Computed values

## AsSbI6 [R3], 2D sheet, number of layers: 1
HSE06@PBE results
calculated E_g (direct): 2.781 eV

## ScAl3O6 [P-3m1], (10-10)-oriented surface, slab thickness = 10.9 Å
DFT-PBEsol results
calculated E_g (direct): 3.105 eV

## rock-salt GaN, (001)-oriented surface, slab thickness = 12.8 Å
DFT-PBE results
remark: doubtful: the gap is so narrow that the bands may be crossed or inverted
calculated E_g (direct): 1.451 eV
expt.: bulk GaN (2H, P63mc): band gap = 3.4 eV

## CuPt-ordered GaAlAs2, (11-20)-oriented surface, slab thickness = 10.1 Å
DFT-r2SCAN results
calculated E_g (direct): 1.460 eV

## Ca2SeTe [R-3m]
DFT-PBE results
calculated E_g (direct): 2.461 eV

## SiGe [Ama2], (010)-oriented surface, 16.6-Å-thick slab passivated with hydrogen
DFT-PBEsol results
calculated E_g (direct): 0.697 eV

## BAs [P63/mmc], 2D sheet, number of layers: 1
DFT (LDA) results
calculated E_g (direct): 0.734 eV
expt.: bulk BAs (F-43m): smallest direct gap = 4.12 eV (298 K, ellipsometry)

## GaAl4P4As [R3m], (11-20) surface, 3.9 Å film
DFT-HSE06 results
calculated E_g (direct): 3.005 eV

## PbBr2 [Cmce], 2D sheet, number of layers: 2
rev-vdW-DF2 results
calculated E_g (direct): 2.731 eV
expt.: bulk PbBr2 (Pnma): optical gap = 3.93 eV (8 K, two-photon excitation spectroscopy)

## Al2NP [P-4m2], (100)-oriented surface, slab thickness = 8.9 Å
DFT-PBE results
calculated E_g (direct): 1.318 eV

## galena (PbS) [Fm-3m], (110) surface, 4.3 Å film
PW91 results
calculated E_g (direct): 1.903 eV
expt.: bulk PbS (rocksalt, Fm-3m): smallest direct gap = 0.41 eV (300 K, direct)

## orthorhombic SiP [Cmc21], 2D sheet, number of layers: 2
MS2 results
calculated E_g (direct): 1.901 eV
expt.: bulk SiP (Cmc21): band gap = 1.71 eV

## zinc-blende AlAs, (110)-oriented surface, slab thickness = 8.0 Å
HSEsol results
calculated E_g (direct): 2.338 eV
expt.: bulk AlAs (F-43m): smallest direct gap = 3.02 eV

## Ge2SSe [P21/m], 2D sheet, number of layers: 2
rev-vdW-DF2 results
calculated E_g (direct): 1.187 eV
expt.: bulk Ge2SSe (alloy, Pnma): smallest direct gap = 1.38 eV (polarised absorption and photoreflectance)

## CaZrO3 [P3m1], (11-20)-oriented surface, slab thickness = 7.1 Å
HSE06@PBE results
calculated E_g (direct): 4.938 eV

## Pb3S2Se [I4/mmm]
DFT-PBEsol results
remark: doubtful: the gap is so narrow that the bands may be crossed or inverted
calculated E_g (direct): 0.091 eV

## delta-GaSe [P63mc], 2D sheet, number of layers: 1
DFT-HSE06 results
calculated E_g (direct): 3.056 eV
expt.: GaSe (P63mc): band gap = 3.5 eV (film, 1 layer, 77 K, scanning tunnelling spectroscopy)

## GaTe [R3m], sheet, 1 layer
HSE06@PBE results
calculated E_g (direct): 2.634 eV
expt.: GaTe (P63/mmc): smallest direct gap = 1.45 eV (film, optical transmission)

## YAlN2 [P3m1], (11-20)-oriented surface, slab thickness = 5.2 Å
DFT-PBEsol results
calculated E_g (direct): 1.413 eV

## Al6P3As2Sb [C2], (100)-oriented surface, slab thickness = 12.0 Å
HSE03 results
calculated E_g (direct): 1.334 eV

## CaGa2P2 [P63/mmc]
HSEsol results
calculated E_g (direct): 1.370 eV

## HfO2, thin film exposing the (100) face, ~8 Å thick, outermost O replaced by S
HSE06@PBE results
calculated E_g (direct): 2.648 eV

## BN [P-6m2], sheet, 3 layers
SCAN results
calculated E_g (direct): 5.081 eV
expt.: BN (hexagonal (h-BN), P63/mmc): smallest direct gap = 6.4 eV (film, 300 K, photocurrent spectroscopy)

## alpha-PbO2-type GeO2, (100)-oriented surface, slab thickness = 6.5 Å
HSE06@PBE results
calculated E_g (direct): 3.918 eV
expt.: bulk GeO2 (rutile, P42/mnm): band gap = 4.68 eV (10 K, optical absorption)